Simulation summary

Calculations on SiO2 (Ia-3) with r2SCAN yield a cell volume per atom of 13 Å3/atom. In the lab, SiO2 (P3121) shows a volume of 12.56 Å³/atom (diffraction).
With r2SCAN, we obtain for TaCu4 (I4/m) a cell volume per atom of 13 Å3/atom.
With r²SCAN+rVV10, we obtain for InMo3SeS2 (Pm) a volumetric mass density of 6.26 g/cm³, a formation energy ΔE_cp relative to the most competing phases of 45 meV per atom and an atomization energy per atom of 4.78 eV per atom.
With r2SCAN, we obtain for AgAu5 (0001) (R32) an E_surf of 0.9 J m⁻².
Calculations on H_i in Be2GaSi2N5 (P2_1) with r2SCAN yield a binding energy of a single interstitial H atom of -3.33 eV, a ΔV on adding one H atom of 2.5 Å3 and a total magnetic moment of the cell with one extra H atom relative to the pristine cell of 1 Bohr magnetons.
With an estimate of Ce³⁺'s light (r²SCAN+U ΔSCF and a learned potential's force constants, scaled to measurement), we obtain for Li6Ca3MgP2N8 (P1) an estimated Ce³⁺ 5d→4f emission energy of 1.41 eV.
With r²SCAN+D4, we obtain for AsTe2 (C2) a bulk modulus B of 16 GPa.
Calculations on Ba2Nb2O7 (Imma) with r²SCAN+rVV10 yield a cell volume per atom of 15 Å3/atom.
Calculations on ilmenite-type MnSnO3 (0001) (on: cation) with r²SCAN+U yield a H2O adsorption energy (ΔE_ads) at a cationic metal or metalloid center of -0.83 eV, a NH3 adsorption energy (ΔE_ads) at a cationic metal or metalloid center of -0.87 eV and a H2O adsorption energy minus NH3 adsorption energy on a metal/metalloid cation of 0.04 eV.
With r²SCANh, we obtain for Al3TiN4 (Pmn2_1) a calculated band-gap energy of 1.4 eV.
With r2SCAN, we obtain for a neutral Mg vacancy in MgNiIr (Imma) a vacancy-induced Δμ_tot of 0.00 Bohr magnetons.
With r2SCAN, we obtain for Be2AsBr (I-42d) a bulk modulus B of 49 GPa.
With r²SCAN+U, we obtain for Ni4Al2Ti9O25 (P2_1) a bulk modulus B of 187 GPa.
With r2SCAN, we obtain for Zr5Al3C (20-21) (P6_3/mcm) an E_surf of 2.0 J m⁻².
With r²SCAN+rVV10, we obtain for the (02-21) face of (XeF2)(TeF6) (R-3) an E_surf of 0.1 J m⁻².
Calculations on AlTiO3 (P-1) with r2SCAN yield a cell volume per atom of 10 Å3/atom.